Simulation summary

Within r²SCAN, AgNiY(010) [Cmcm, orthorhombic] (nonmagnetic calculation) is found to have a surface formation energy of 1.32 J/m2. Within r²SCAN, CoMnSi2 [P2_1, monoclinic] is found to have a V/N of 11.1 Å3/atom. TiCrC2 [R-3m] was studied in r²SCAN, where its crystallographic density D_x equals 5.45 g/cm^3, its decomposition energy (negative if stable) equals 66 meV per atom, its cohesive energy per atom equals 6.27 eV atom⁻¹ and its DOS at E_F equals 0.49 per eV per atom. Within GGA-PBEsol, AlCuTi [Imma, orthorhombic] is found to have a G of 84 GPa and an elastic modulus (E) of 209 GPa. MnCu3Te4 [P-43m, cubic] was studied in r²SCAN, where its crystallographic density D_x equals 6.31 g/cm^3, its decomposition energy (negative if stable) equals 26 meV per atom, its cohesive energy per atom equals 3.19 eV atom⁻¹ and its DOS at E_F equals 0.52 per eV per atom. Nd3IO7 [C222_1, orthorhombic] was studied in r²SCAN, where its crystallographic density D_x equals 6.54 g/cm^3 and its decomposition energy (negative if stable) equals 123 meV per atom. Within HSE06, TcCd7Ag16Si8O32 [P1, triclinic] is found to have a computed minimum direct band gap of 0.93 eV. Within r²SCAN, FeTi4Sb2 [I4/mcm, tetragonal] is found to have a net magnetization of 0.00 Bohr magnetons per atom. Sc4SnTe4 [C2/m] was studied in r2SCAN+rVV10, where its G equals 31 GPa and its elastic modulus (E) equals 77 GPa. Within G0W0@r2SCAN (with r2SCAN's spin-orbit coupling added), Ga2TeSe2 [I4_1md, tetragonal] is found to have a computed E_g^dir (G0W0+SOC) of 2.92 eV and a computed difference between the direct and fundamental band gaps (G0W0+SOC) of 0.10 eV. A neutral missing Te atom in Ga2GeTe [I-42d, tetragonal] was studied in r²SCAN, where its vacancy-induced change in total magnetic moment equals 0.00 μ_B. AlTiZr(21-30) [P6_3/mmc, hexagonal] was studied in r²SCAN, where its work function equals 3.99 eV. Sn4Ti7 [P6_3/mmc, hexagonal] was studied in r²SCAN (remark: the magnetic order is undecided), where its net magnetization equals 0.05 Bohr magnetons per atom. Within the study of a defect (r2SCAN, against HSE06's band edges), substitutional Fe on the As site in MgAs2 [I4_122, tetragonal] is found to have a defect formation energy (DFE) with E_F at the center of the band gap, under defect-favoring growth conditions of 2.54 eV. CsTe4 [P21/c] was studied in r2SCAN+rVV10, where its G equals 8 GPa and its elastic modulus (E) equals 20 GPa. Ga4GeC4 [P63mc] was studied in HSE06, where its net magnetization equals 0.00 Bohr magnetons per atom. In experiments on MgSeO4 (phase not stated), the formation enthalpy is -968.51 kJ/mol (298 K). Within r²SCAN, MgSeO4 [Pnma, orthorhombic] is found to have an E_f of -1.57 eV atom⁻¹. HfRb2F6(0001) [P-3m1, trigonal] was studied in r²SCAN, where its adsorption energy of CO calculated with this run's functional equals -0.142 eV and its intramolecular bond distance in adsorbed CO equals 1.126 angstrom. The (210) surface of MgAg2Zn [Fm-3m] was studied in r2SCAN+rVV10, where its work function equals 4.11 eV. Within r²SCAN, MgSrO2 [Pnma, orthorhombic] is found to have a G of 47 GPa and an elastic modulus (E) of 113 GPa. Within r2SCAN+rVV10, KCOF3 [P21/c] is found to have a V/N of 13.2 Å3/atom. Y2CSe(10-14) [R-3m, rhombohedral] was studied in r2SCAN+rVV10, where its surface formation energy equals 0.97 J/m2. Sc2Ge2O7 [Fd-3m] was studied in r²SCAN, where its V/N equals 10.1 Å3/atom. Within r2SCAN+U, BaSr11Co6Si12O42 [P1] is found to have a V/N of 14.0 Å3/atom. NiGaSn [I4/mmm] was studied in r²SCAN, where its incompressibility equals 101 GPa. Within r²SCAN, SnGa2MgN4 [Pmn2_1, orthorhombic] is found to have an E_f of -0.56 eV atom⁻¹. In the lab, NbCuO3 (C2/m) shows a volume of 13.54 Å³/atom (diffraction). NbCuO3 [C2/m, monoclinic] was studied in r2SCAN+U, where its V/N equals 13.8 Å3/atom. Co2Tb3Ge4 [C2/m, monoclinic] was studied in r²SCAN, where its incompressibility equals 98 GPa. AlTaO4 [P2/c] (ion: H, by: interstitial, directions: 3) was studied in a learned potential (on structures that it relaxed and DFT didn't), where its ML-potential 3D percolation barrier for interstitial H migration equals 1.393 eV. Within derived from HSE06, and from the study of doping limits (r2SCAN+rVV10, against HSE06's band edges), Ga2SbP [I-42d, tetragonal] is found to have a doping-limit window width of 2.35 eV. Within r²SCAN, the (105) surface of NdNi2Ge2 [I4/mmm] (no spin) is found to have a surface formation energy of 1.31 J/m2. La3O3Se [C2/m, monoclinic] was studied in r²SCAN, where its crystallographic density D_x equals 5.92 g/cm^3, its decomposition energy (negative if stable) equals 86 meV per atom and its cohesive energy per atom equals 6.48 eV atom⁻¹.